| crystal | symmetry | case | theory | remark | result | experimental value |
|---|---|---|---|---|---|---|
| titanium nickel silicide (Ti2NiSi6) | No. 139 | - | PET-OMat-S (machine-learned potential) | - | frequency of the lowest Γ-point optical mode (negative values denote imaginary frequencies) 133.0 cm^-1 | - |
| Ga3AlP2As2 | Cm | - | HSEsol | - | calculated smallest valence-to-conduction band gap at the same k-point 1.823 eV | - |
| ordered Mg0.25Cd0.25Zn0.5Te | No. 8 | +2.25% equibiaxial strain in (001) | PBE+D3(BJ) | - | orientationally averaged effective hole mass (harmonic average) 0.240 m_e; strain energy E_s 5.101 meV/atom; average in-plane normal stress (+ tensile, − compressive) 1.174 GPa | - |
| vacancy-ordered double perovskite rubidium hexachlorohafnate | - | - | HSEsol | - | calculated smallest valence-to-conduction band gap at the same k-point 5.414 eV | - |
| GaCl2 | Pnna | - | DFT (PBE) | doubtful | orientationally averaged effective hole mass (harmonic average) 2.299 m_e | - |
| MnPb4S2Te3 | No. 12 | +1% equibiaxial strain in (001) | DFT (PBEsol) | - | maximum spin magnetic moment on a single atom 4.205 μ_B; strain energy E_s 1.352 meV/atom; average in-plane normal stress (+ tensile, − compressive) 0.832 GPa | - |
| ordered Ge0.5Si0.5O2 | No. 5 | +1.5% equibiaxial strain in (001) | HSE06@PBE | - | calculated band gap 6.05 eV | - |
| Mg-Hf-Ag-Tl compound MgHfAgTl | No. 216 | - | r2SCAN meta-GGA | - | E_form 0.04 eV atom⁻¹ | - |
| TaSi2 | Fm-3m | - | DFT (PBEsol) | - | E_form 0.40 eV atom⁻¹ | TaSi2 (P6222): formation enthalpy = -116 kJ/mol (298.15 K) |
| β-quartz GeO2 | P6222 | - | DFT (PBEsol) | - | E_form -1.55 eV atom⁻¹ | GeO2 (phase not stated): formation enthalpy = -580 kJ/mol (298 K) |
| O3-NaCoO2 | R-3m | at 10 GPa | revPBE | doubtful | average electron effective mass 1.17 m_e | - |
| HfTi3Si2Ge2 | Pm | at 1.5 GPa | DFT (PBEsol) | - | electronic density of states near the Fermi level (within about 0.2 eV) 0.281 states/eV per atom | - |
| Cu-In-Sn compound CuIn2Sn2 | No. 15 | -1.5% [010] uniaxial strain | DFT (PBE) | doubtful: the k-mesh, or the interpolation on it, may be too coarse | electronic density of states near the Fermi level (within about 0.2 eV) 0.361 states/eV per atom | - |
| ordered Na0.5Li0.5S | No. 187 | - | DFT (PBE) | doubtful: it includes the strain energy of another functional's geometry | energy difference ΔE with respect to the P63/mmc ordered configuration 36.60 meV/atom | - |
| ordered In0.25Ga0.75BO3 | No. 155 | - | DFT (PBE) | - | volume per atom 9.8 A^3/atom | - |
| KAg2PS4 | I-42m | +3% biaxial strain in the (100) plane, other dimensions held | DFT (PBE) | - | average electron effective mass 0.24 m_e | - |
| YSbI6 | R3 | - | PET-MAD-S 1.6+D3(BJ) (machine-learned potential) | - | modulus of rigidity (Hill average) 6.38 GPa; E_VRH 15.93 GPa; elastic constant C11 25.34 GPa; elastic constant C12 7.35 GPa; elastic constant C13 4.61 GPa; elastic constant C33 15.11 GPa | - |
| ordered Mg0.5Cd0.5WO4 | No. 3 | +3.6% [001] uniaxial strain | MS2 | - | average electron effective mass 3.00 m_e | - |
| HgCd2SeTe2 | No. 156 | - | DFT (PBE) | - | frequency of the lowest Γ-point optical mode (negative values denote imaginary frequencies) 22.80 cm^-1 | - |
| BaAlGaO3H2 | P-62c | - | AM05 | doubtful: it includes the strain energy of another functional's geometry | E_form -1.73 eV atom⁻¹ | - |
| ordered BaZr0.5Ti0.5O3 | No. 123 | - | PET-OMAD-S (machine-learned potential) | - | volume per atom 13.6 A^3/atom | - |
| rock-salt scandium monobismuthide | - | +1% [111] uniaxial strain | DFT (PBE) | without LO-TO splitting | highest phonon wavenumber at q = 0 (without LO–TO splitting) 181 cm^-1 | - |
| Co-Ir-Ni-Cu compound Co2Ir2NiCu3 | No. 1 | - | MACE-MPA-0 (machine-learned potential) | - | volume per atom 12.4 A^3/atom | - |
| Ta-Al compound TaAl | No. 123 | +1% [001] uniaxial strain | DFT (PBE) | doubtful | electronic density of states near the Fermi level (within about 0.2 eV) 0.352 states/eV per atom | - |
| hexagonal GaInO3 | No. 194 | external pressure of 6 GPa | DFT (PBEsol) | - | frequency of the lowest Γ-point optical mode (negative values denote imaginary frequencies) 83.98 cm^-1; mean electronic dielectric constant ε_∞ 4.409; n_∞ (orientational average) 2.100 | - |
| YAg2 | P6/mmm | - | r2SCAN meta-GGA | - | frequency of the lowest Γ-point optical mode (negative values denote imaginary frequencies) 71.79 cm^-1 | - |
| gallium orthoniobate | No. 115 | - | GW (G0W0@PBEsol) | - | calculated smallest valence-to-conduction band gap at the same k-point 3.690 eV | - |
| δ-niobium(III) nitride | - | - | DFT-LDA | - | D_calc 8.582 g/cm3; mean NN distance 2.179 angstrom; length of lattice vector a 4.358 angstrom; smallest separation between any niobium atom and another atom 2.179 angstrom | density = 8.3 g/cm³ (δ, cubic), a = 4.392 Å (NaCl type) |
| FeCr2Se4 | Fd-3m | - | r2SCAN meta-GGA | - | E_form -0.70 eV atom⁻¹ | - |
| MnLi | Pm-3m | - | DFT (PBE) | - | calculated band gap 0.00 eV | - |
| bcc molybdenum | - | external pressure of 20 GPa | spline MEAM (force field) | - | volume per atom 14.9 A^3/atom | Mo (Im-3m) at ambient pressure: volume = 15.59 Å³/atom (diffraction) |
| Co-Rh compound CoRh | No. 11 | with the lattice vectors of CoFe | revPBE | - | net spin moment 0.89 Bohr magnetons per atom | - |